| Crystal | Symmetry | System | Method | Remark | Result | experimental value |
|---|---|---|---|---|---|---|
| RbSc5Te8 | C2/m | - | DFT-HSE06 | - | computed width of the largest electronic gap close to EF 1.097 eV; computed energy gap between occupied and unoccupied states 1.097 eV | - |
| GaCuBe2Te4 | I-42m | Pd atom occupying a Cu lattice site, sublattice concentration 1/4 | DFT-HSE06 | - | computed width of the largest electronic gap close to EF 0.880 eV; computed energy gap between occupied and unoccupied states 0.000 eV | - |
| Zn2Cd5S6Se | R3m | neutral Zn-on-Cd antisite defect (site 3 of 5), 42-atom simulation cell | DFT-PBEsol | - | computed width of the largest electronic gap close to EF 1.021 eV; computed energy gap between occupied and unoccupied states 1.021 eV | - |
| ZnBa2O3 | C2/c | - | PBE0-1/3 | - | computed width of the largest electronic gap close to EF 5.912 eV; computed energy gap between occupied and unoccupied states 5.912 eV | - |
| SnPb5S4Se2 | Pm | neutral S-on-Se antisite defect (next to 5 Pb and 1 Sn), 24-atom simulation cell | DFT-HSE06 | - | computed width of the largest electronic gap close to EF 0.686 eV; computed energy gap between occupied and unoccupied states 0.686 eV | - |
| Sn2GeSi3N8 | R3m | In substituting for Sn (6-fold site), 1 in 4 | DFT-r2SCAN | - | computed width of the largest electronic gap close to EF 1.376 eV; computed energy gap between occupied and unoccupied states 0.000 eV | - |
| Ba5Nb4O15 | P-3m1 | Ir substituting for Nb (6-fold site), 1 in 4 | PBEsol0 | doubtful: the run may have ended in a false, metastable or unconverged electronic or spin state | computed width of the largest electronic gap close to EF 2.301 eV; computed energy gap between occupied and unoccupied states 0.000 eV; maximum local spin moment 0.970 μ_B | undoped Ba5Nb4O15 (P-3m1): band gap 3.78 eV (powder, diffuse reflectance) |
| Pb8S6SeTe | P2/m | Bi substituting for Pb (site 3 of 4), 1 in 16 | BLYP | - | computed width of the largest electronic gap close to EF 0.329 eV; computed energy gap between occupied and unoccupied states 0.000 eV | - |
| Na2Te3Mo3O16 | C2 | neutral O monovacancy (site 1 of 8), 24-atom simulation cell | DFT-r2SCAN | - | computed width of the largest electronic gap close to EF 1.450 eV; computed energy gap between occupied and unoccupied states 1.367 eV | undoped Na2Te3Mo3O16 (C2): band gap 2.95 eV |
| Cs2MnCl4 | C2/m | Au substituting for Mn, 1 in 4 | SOGGA | - | computed width of the largest electronic gap close to EF 1.373 eV; computed energy gap between occupied and unoccupied states 0.000 eV | - |
| CrAgP2S6 | P2/c | - | DFT-HSE06 | not the ground state | computed width of the largest electronic gap close to EF 2.053 eV; computed energy gap between occupied and unoccupied states 2.053 eV; maximum local spin moment 2.978 μ_B | optical gap 1.32 eV (300 K, absorption onset from transmission and reflection) |
| CdZnSeTe | I212121 | P substituting for Se (site 2 of 2), 1 in 8 | DFT-r2SCAN | - | computed width of the largest electronic gap close to EF 1.158 eV; computed energy gap between occupied and unoccupied states 0.000 eV | - |
| Mn2Sr2OSe2F2 | I4/mmm | P atom occupying a Se lattice site, sublattice concentration 1/8 | MS1 | - | computed width of the largest electronic gap close to EF 0.989 eV; computed energy gap between occupied and unoccupied states 0.000 eV | - |
| Al2MgO4 spinel | Fd-3m | - | DD-r2SCANH | - | computed width of the largest electronic gap close to EF 9.294 eV; computed energy gap between occupied and unoccupied states 9.294 eV | - |
| BN | F-43m | Cu atom occupying a B lattice site, sublattice concentration 1/27 | DFT-PBEsol | - | computed width of the largest electronic gap close to EF 3.012 eV; computed energy gap between occupied and unoccupied states 0.000 eV | undoped BN (cubic, F-43m): band gap 6.5 eV |
| KLaO2 | P63/mmc | - | DFT-HSE06 | - | computed width of the largest electronic gap close to EF 5.237 eV; computed energy gap between occupied and unoccupied states 5.237 eV | - |